DFT results

Calculations on ordered In0.6Al0.4P (P4/mmm, #123) with DFT-r2SCAN yield a cell volume per atom of 21 Å^3/atom.
With DFT-PBEsol, we obtain for CoCu4Zr (F-43m, #216) a cell volume per atom of 13 Å^3/atom.
With r²SCAN+D3(BJ), we obtain for Nb2S4Te2V (P3m1, #156) a cell volume per atom of 22 Å^3/atom.
With DFT-HSE06, we obtain for Cu3Pd5 (P6_3/mcm, #193) a cell volume per atom of 14 Å^3/atom.
Calculations on HfPtSe8Zr2 (Pm, #6) with PET-OMat-S+D3(BJ) (machine-learned potential) yield a cell volume per atom of 23 Å^3/atom.
With N12, we obtain for PbHSeBr (P63mc) a cell volume per atom of 29 Å^3/atom.
Calculations on 1T-silicon ditelluride (+2.4% uniaxial strain along [1-100]) with rVV10 yield a cell volume per atom of 29 Å^3/atom.
With DFT-HSE06, we obtain for AsMnSr (P4/nmm, #129) (at 4.5 GPa) (remark: doubtful: it relaxed to a cell whose proportions differ from the given one's by over 8%) a cell volume per atom of 22 Å^3/atom.
Calculations on ordered In0.8Al0.2P0.6Sb0.4 (Imm2, #44) (at 4 GPa) with DFT-r2SCAN yield a cell volume per atom of 26 Å^3/atom.
Calculations on As4HfPt4Zr2 (Pm, #6) with SevenNet-l3i5 (machine-learned potential) yield a cell volume per atom of 19 Å^3/atom.
With DFT-HSE06, we obtain for Hf2PdN (Cmcm) a cell volume per atom of 15 Å^3/atom.
Calculations on Cd2O6WZn (P2_1/c, #14) with PET-MAD-S 1.6 (machine-learned potential) yield a cell volume per atom of 11 Å^3/atom.
Calculations on LaFeNb2O7Br (P4/mmm) with PET-OMat-S (machine-learned potential) yield a cell volume per atom of 16 Å^3/atom.
With SOGGA11, we obtain for AgAuCuIn (Pmm2, #25) a cell volume per atom of 18 Å^3/atom.
With DFT-HSE06, we obtain for silver thioarsenate (Pmn2_1, #31) a cell volume per atom of 23 Å^3/atom. In the lab, it shows a volume of 22.33 Å³/atom (diffraction).
Calculations on As3Ga4InN2 (Imm2, #44) with DFT-PBEsol yield a cell volume per atom of 18 Å^3/atom.
With PET-OMat-S (machine-learned potential), we obtain for AgZn5 (Cmmm, #65) (-1.2% biaxial strain in the (001) plane) a cell volume per atom of 15 Å^3/atom.
With SevenNet-0 (machine-learned potential), we obtain for Al2Ga4PSb5 (P3m1, #156) (+2.25% uniaxial strain along [1-100]) a cell volume per atom of 29 Å^3/atom.
With SevenNet-0 (machine-learned potential), we obtain for TaRu7 (Fm-3m) a cell volume per atom of 14 Å^3/atom.
Calculations on Ga5N4P (I-4m2) with DFT-PBEsol yield a cell volume per atom of 13 Å^3/atom.
With DFT-r2SCAN, we obtain for Ir3Si4 (C2/m) a cell volume per atom of 15 Å^3/atom.
With rVV10, we obtain for C6Br6 (P21/c) (-0.75% biaxial strain in the (100) plane) a cell volume per atom of 20 Å^3/atom.
With DFT-HSE06, we obtain for Sc2Ti2O7 (Fd-3m) a cell volume per atom of 11 Å^3/atom.
With B3LYP, we obtain for LiNiScSi (F-43m, #216) a cell volume per atom of 13 Å^3/atom.